Task: estimate the mBEEF result for Ba2Zn2SiSn (P-6m2).
Answer: formation energy -0.48 eV per atom

Q: What does DFT-r2SCAN give for Sc<sub>2</sub>Ti<sub>4</sub>O<sub>11</sub> (C2/m)?
A: The calculated smallest direct gap is 3.130 eV.

Q: What does r²SCAN+D3(BJ) give for Ti<sub>3</sub>Se<sub>2</sub>S<sub>4</sub> (C2/m) (at 1 GPa)?
A: The lattice constant a is 5.945 Å, the lattice constant b is 10.29 Å, the lattice constant c is 5.739 Å, the density is 4.064 g/cm³, the mean distance to the nearest neighbour is 2.430 Å and the shortest distance from Se to its first shell of neighbours is 2.525 Å.

Task: estimate the PET-OMat-S (machine-learned potential) result for NaInS<sub>2</sub> (P3m1).
Answer: formation energy -0.82 eV per atom

Task: estimate the evGW0@r²SCAN result for LaBr<sub>2</sub>Cl (Cmcm).
Answer: calculated band gap 7.03 eV

Task: estimate the DFT-r2SCAN result for orthorhombic copper metagermanate (-1% uniaxial strain along [010]) (remark: not the ground state).
Answer: largest spin moment on one atom 0.687 μB

As measured, PbHfO3 (Pbam) has a volume of 13.97 Å³/atom (diffraction).
Q: What does DFT-HSE06 give for PbHfO3 (R3m)?
A: The volume is 14.4 Å³ per atom.

Q: What does DFT-r2SCAN give for GaBr<sub>2</sub>I (P6<sub>3</sub>/mmc) (-1% biaxial strain in the (11-20) plane)?
A: The volume is 41.1 Å³ per atom.

Task: estimate the mBEEF result for AgNiIn<sub>2</sub>Bi<sub>2</sub> (F222).
Answer: density of states within about 0.2 eV of the Fermi level 0.441 states/eV per atom

In the lab, LiAlSe2 (Pna21) shows a band gap of 3.6 eV (powder, optical band gap).
Task: estimate the DFT-PBEsol result for lithium aluminum diselenide (I-42d).
Answer: calculated band gap 2.91 eV

Task: estimate the SCAN result for Rb<sub>2</sub>MgZnF<sub>6</sub> (Fm-3m).
Answer: calculated band gap 6.46 eV

Task: estimate the DFT-r2SCAN result for Ga<sub>3</sub>Al<sub>3</sub>P<sub>2</sub>Sb<sub>4</sub> (P3m1).
Answer: volume 26.2 Å³ per atom

Q: What does revTPSS give for Ba<sub>2</sub>CdH<sub>6</sub> (P-3m1)?
A: The volume is 14.3 Å³ per atom.

Task: estimate the rVV10 result for Cu<sub>2</sub>TiSnO<sub>6</sub> (Pmm2) (remark: not the ground state).
Answer: lowest optical phonon at the zone centre (negative if imaginary) -70.24 cm⁻¹

Q: What does DFT (LDA) give for beta-beryllium monoxide (-2% uniaxial strain along [110])?
A: The lowest optical phonon at the zone centre (negative if imaginary) is 175.8 cm⁻¹.

Task: estimate the DFT-PBEsol result for CdHg<sub>2</sub>S<sub>3</sub> (I-4m2).
Answer: shear modulus (Hill average) 16.30 GPa, Young's modulus (Hill average) 44.89 GPa, elastic constant C11 88.78 GPa, elastic constant C12 38.74 GPa, elastic constant C13 54.72 GPa and elastic constant C33 71.59 GPa

Q: What does BEEF-vdW give for RuAgO<sub>3</sub> (Pmmm)?
A: The density of states within about 0.2 eV of the Fermi level is 0.626 states/eV per atom.

Q: What does Stillinger-Weber (force field) give for Cd3ZnSTe3 (R3m) (remark: without LO-TO splitting)?
A: The highest zone-center phonon is 341 cm⁻¹.

Q: What does PET-OMat-S (machine-learned potential) give for RuAsO<sub>4</sub> (I4<sub>1</sub>md)?
A: The bulk modulus is 152 GPa.

Q: What does DFT-HSE06 give for Sc<sub>3</sub>Al (I4/mmm)?
A: The formation energy is -0.25 eV per atom.

Q: What does DFT-HSE06 give for ordered Si<sub>0.5</sub>Ge<sub>0.5</sub> (P6<sub>3</sub>mc)?
A: The volume is 21.4 Å³ per atom.

Q: What does DFT-HSE06 give for V<sub>2</sub>MoCr (F-43m) (+3% biaxial strain in the (001) plane)?
A: The density of states within about 0.2 eV of the Fermi level is 0.730 states/eV per atom, the mean Fermi velocity is 5.698 10⁵ m/s, the energy relative to the unstrained cell is 26.48 meV/atom and the mean in-plane stress, positive in tension is 11.17 GPa.

Q: What does r²SCAN+SOC give for In<sub>3</sub>AlN<sub>2</sub>Sb<sub>2</sub> (Pmm2)?
A: The volume is 22.3 Å³ per atom.

Task: estimate the DFT-r2SCAN result for Sn<sub>5</sub>Ge<sub>4</sub>C<sub>3</sub> (P3m1).
Answer: density of states within about 0.4 eV of the Fermi level 0.368 states/eV per atom

Task: estimate the PBEsol+DMFT result for Fe<sub>3</sub>Ga (Immm).
Answer: largest lasting moment of a d shell in the paramagnet 1.793 μB and largest instantaneous moment of a d shell 2.342 μB

Task: estimate the r²SCAN+D3(BJ)-ATM result for ordered GaP<sub>0.4</sub>As<sub>0.6</sub> (C2).
Answer: electron effective mass 0.08 electron masses

Q: What does DFT-PBEsol give for CaSiAs<sub>2</sub> (I-42d)?
A: The hole mass (harmonic mean over directions) is 0.246 m_e.

Q: What does DFT-r2SCAN give for Cd<sub>2</sub>Pb<sub>2</sub>SeTe<sub>3</sub> (P3m1) (remark: doubtful)?
A: The electron effective mass is 0.57 electron masses.

Task: estimate the DFT-r2SCAN result for CdPb<sub>3</sub>S<sub>4</sub> (R3m) (at 0.5 GPa).
Answer: volume 31.6 Å³ per atom

Q: What does DFT-PBEsol give for Ni<sub>2</sub>Bi (Fd-3m)?
A: The magnetic moment is 0.23 μB per atom.

Q: What does DFT (LDA) give for TiNbGe<sub>2</sub>As<sub>2</sub> (P4mm)?
A: The density of states within about 0.2 eV of the Fermi level is 0.275 states/eV per atom.

Q: What does PET-MAD-S 1.6 (machine-learned potential) give for Cu<sub>2</sub>GeSSe<sub>2</sub> (Imm2)?
A: The volume is 20.5 Å³ per atom.